Simulation summary

Li4AgCuBi2 [R3m] was studied in PET-OMat-S (machine-learned potential), where its stiffness matrix element C44 equals 13.45 GPa.
Al3PAsSb [P3m1, No. 156] (on the lattice of Ga3PAsSb) was studied in PET-OMat-S (machine-learned potential), where its stiffness matrix element C44 equals 31.27 GPa, its isotropic Poisson ratio (VRH) equals 0.261, its longitudinal wave speed c_L in a polycrystal equals 5.555 km s⁻¹, its transverse wave speed c_T in a polycrystalline solid equals 3.162 km s⁻¹ and its θ_D from elastic constants equals 358.7 K.
Ga5AlP5Sb [P3m1, No. 156] (on the lattice of Ga5AlAs5Sb) was studied in PET-OMat-S (machine-learned potential), where its stiffness matrix element C44 equals 33.85 GPa.
In3P2As [I-4m2] was studied in rev-vdW-DF2, where its stiffness matrix element C44 equals 35.85 GPa, its isotropic Poisson ratio (VRH) equals 0.292, its H_V (empirical estimate) equals 4.093 GPa, its longitudinal wave speed c_L in a polycrystal equals 4.360 km s⁻¹, its transverse wave speed c_T in a polycrystalline solid equals 2.362 km s⁻¹ and its θ_D from elastic constants equals 260.2 K.
Li8TaO6 [R-3, No. 148] was studied in PET-OMat-S (machine-learned potential), where its stiffness matrix element C44 equals 68.48 GPa, its isotropic Poisson ratio (VRH) equals 0.278, its longitudinal wave speed c_L in a polycrystal equals 6.433 km s⁻¹, its transverse wave speed c_T in a polycrystalline solid equals 3.570 km s⁻¹ and its θ_D from elastic constants equals 572.2 K.
Hg5S4Se [R3m, No. 160] was studied in MACE-MPA-0 (machine-learned potential), where its stiffness matrix element C44 equals 12.05 GPa, its isotropic Poisson ratio (VRH) equals 0.360, its longitudinal wave speed c_L in a polycrystal equals 3.007 km s⁻¹, its transverse wave speed c_T in a polycrystalline solid equals 1.407 km s⁻¹ and its θ_D from elastic constants equals 155.6 K.
Within PET-OMat-S (machine-learned potential), GeSi4C5 [P3m1] is found to have a stiffness matrix element C44 of 148.2 GPa.
In the lab, AlN (P63mc) shows a C44 of 118 GPa, a Poisson's ratio of 0.24 (ceramic), a Vickers hardness of 1230 kgf/mm² (wurtzite), a longitudinal speed of sound of 10.73 km/s (ceramic, sample density 3.254 g/cm3), a transverse speed of sound of 6.396 km/s (single crystal, average of measured single-crystal elastic constants) and a Debye temperature of 1150 K (wurtzite). Within MACE-MPA-0+D3(BJ) (machine-learned potential), wurtzite AlN [P6_3mc, No. 186] is found to have a stiffness matrix element C44 of 105.8 GPa, an isotropic Poisson ratio (VRH) of 0.248, a H_V (empirical estimate) of 16.30 GPa, a longitudinal wave speed c_L in a polycrystal of 9.932 km s⁻¹, a transverse wave speed c_T in a polycrystalline solid of 5.749 km s⁻¹ and a θ_D from elastic constants of 869.8 K.
Ga4TeSe3 [P3m1, No. 156] was studied in PET-OMat-S+D3(BJ) (machine-learned potential), where its stiffness matrix element C44 equals 9.59 GPa and its isotropic Poisson ratio (VRH) equals 0.252.
As measured, Mn (A12, I-43m) has a transverse speed of sound of 3280 m/s. As measured, Mn (I-43m) has a longitudinal speed of sound of 5.56 km/s (298 K) and a Debye temperature of 400 K (calorimetric, heat capacity Debye fit). As measured, Mn (cubic) has a Poisson's ratio of 0.24. Within r²SCAN, Mn [Fm-3m, No. 225] is found to have a stiffness matrix element C44 of 190.1 GPa, an isotropic Poisson ratio (VRH) of 0.305, a longitudinal wave speed c_L in a polycrystal of 7.504 km s⁻¹, a transverse wave speed c_T in a polycrystalline solid of 3.972 km s⁻¹ and a θ_D from elastic constants of 605.5 K.
La2TiNiO6 [P4/mmm, No. 123] was studied in CHGNet 0.3.0 (machine-learned potential), where its stiffness matrix element C44 equals 28.28 GPa, its isotropic Poisson ratio (VRH) equals 0.356, its longitudinal wave speed c_L in a polycrystal equals 5.986 km s⁻¹, its transverse wave speed c_T in a polycrystalline solid equals 2.832 km s⁻¹ and its θ_D from elastic constants equals 412.1 K.
Within PET-MAD-S 1.6 (machine-learned potential), PbZnS2 [R-3m, No. 166] is found to have a stiffness matrix element C44 of 29.50 GPa, an isotropic Poisson ratio (VRH) of 0.363, a longitudinal wave speed c_L in a polycrystal of 3.964 km s⁻¹, a transverse wave speed c_T in a polycrystalline solid of 1.837 km s⁻¹ and a θ_D from elastic constants of 223.4 K.
Within PET-MAD-S 1.6+D3(BJ) (machine-learned potential), Mg3PSb [P3m1, No. 156] is found to have a stiffness matrix element C44 of 24.18 GPa, an isotropic Poisson ratio (VRH) of 0.370, a longitudinal wave speed c_L in a polycrystal of 4.667 km s⁻¹, a transverse wave speed c_T in a polycrystalline solid of 2.118 km s⁻¹ and a θ_D from elastic constants of 253.2 K.
Within PET-OMAD-S (machine-learned potential), Zn2HgS2Te [P3m1] is found to have a stiffness matrix element C44 of 16.30 GPa, an isotropic Poisson ratio (VRH) of 0.350, a longitudinal wave speed c_L in a polycrystal of 3.609 km s⁻¹, a transverse wave speed c_T in a polycrystalline solid of 1.732 km s⁻¹ and a θ_D from elastic constants of 202.1 K.
As measured, Ge (Fd-3m) has a longitudinal speed of sound of 5400 m/s (low frequency) and a transverse speed of sound of 3.18 km/s (298 K, quasi-isotropic). As measured, Ge (cubic, Fd-3m) has a Poisson's ratio of 0.278. As measured, Ge (phase not stated) has a Debye temperature of 374 K (listed as high-temperature value). simple cubic Ge [Pm-3m, No. 221] was studied in GGA-PBEsol, where its stiffness matrix element C44 equals 11.40 GPa, its isotropic Poisson ratio (VRH) equals 0.354, its longitudinal wave speed c_L in a polycrystal equals 4.271 km s⁻¹, its transverse wave speed c_T in a polycrystalline solid equals 2.028 km s⁻¹ and its θ_D from elastic constants equals 254.7 K.
Experimentally, Mo (Im-3m) has a C44 of 109 GPa (single crystal, 293 K), a Poisson's ratio of 0.293 (bcc, 298 K), a longitudinal speed of sound of 6.451 km/s (298 K, quasi-isotropic), a transverse speed of sound of 3.35 km/s (polycrystal, 295 K) and a Debye temperature of 423 K (compiled low-temperature limit). Within DFT-LDA, bcc Mo is found to have a stiffness matrix element C44 of 106.3 GPa, an isotropic Poisson ratio (VRH) of 0.311, a longitudinal wave speed c_L in a polycrystal of 6.607 km s⁻¹, a transverse wave speed c_T in a polycrystalline solid of 3.462 km s⁻¹ and a θ_D from elastic constants of 466.0 K.
Within PET-OMat-S+D3(BJ) (machine-learned potential), InBPAs [R3m, No. 160] is found to have a stiffness matrix element C44 of 40.94 GPa, an isotropic Poisson ratio (VRH) of 0.262, a H_V (empirical estimate) of 6.581 GPa, a longitudinal wave speed c_L in a polycrystal of 5.202 km s⁻¹, a transverse wave speed c_T in a polycrystalline solid of 2.955 km s⁻¹ and a θ_D from elastic constants of 364.9 K.
RuCoNi2Si8 [R-3m, No. 166] was studied in MACE-MPA-0 (machine-learned potential), where its stiffness matrix element C44 equals 44.97 GPa, its isotropic Poisson ratio (VRH) equals 0.392, its longitudinal wave speed c_L in a polycrystal equals 6.596 km s⁻¹, its transverse wave speed c_T in a polycrystalline solid equals 2.779 km s⁻¹ and its θ_D from elastic constants equals 390.8 K.
YScN2 [P4/mmm] was studied in GGA-PBEsol, where its stiffness matrix element C44 equals 140.8 GPa, its isotropic Poisson ratio (VRH) equals 0.199, its longitudinal wave speed c_L in a polycrystal equals 8.456 km s⁻¹, its transverse wave speed c_T in a polycrystalline solid equals 5.186 km s⁻¹ and its θ_D from elastic constants equals 727.8 K.
Pd2CoNi [P3m1, No. 156] was studied in EAM (force field), where its stiffness matrix element C44 equals 43.49 GPa, its isotropic Poisson ratio (VRH) equals 0.357, its longitudinal wave speed c_L in a polycrystal equals 4.766 km s⁻¹, its transverse wave speed c_T in a polycrystalline solid equals 2.247 km s⁻¹ and its θ_D from elastic constants equals 318.9 K.
hcp K [P6_3/mmc, No. 194] was studied in MACE-MPA-0 (machine-learned potential), where its stiffness matrix element C44 equals 0.79 GPa.
Within EAM (force field), CoAg3 [R-3m] is found to have a stiffness matrix element C44 of 35.25 GPa, an isotropic Poisson ratio (VRH) of 0.343, a longitudinal wave speed c_L in a polycrystal of 4.165 km s⁻¹, a transverse wave speed c_T in a polycrystalline solid of 2.036 km s⁻¹ and a θ_D from elastic constants of 272.1 K.
Within Stillinger-Weber (force field), Zn2SSe [P-4m2, No. 115] is found to have a stiffness matrix element C44 of 46.00 GPa, an isotropic Poisson ratio (VRH) of 0.316, a longitudinal wave speed c_L in a polycrystal of 5.295 km s⁻¹, a transverse wave speed c_T in a polycrystalline solid of 2.746 km s⁻¹ and a θ_D from elastic constants of 329.2 K.
CrZr3N4 [R-3m] was studied in MACE-MPA-0 (machine-learned potential), where its stiffness matrix element C44 equals 123.1 GPa.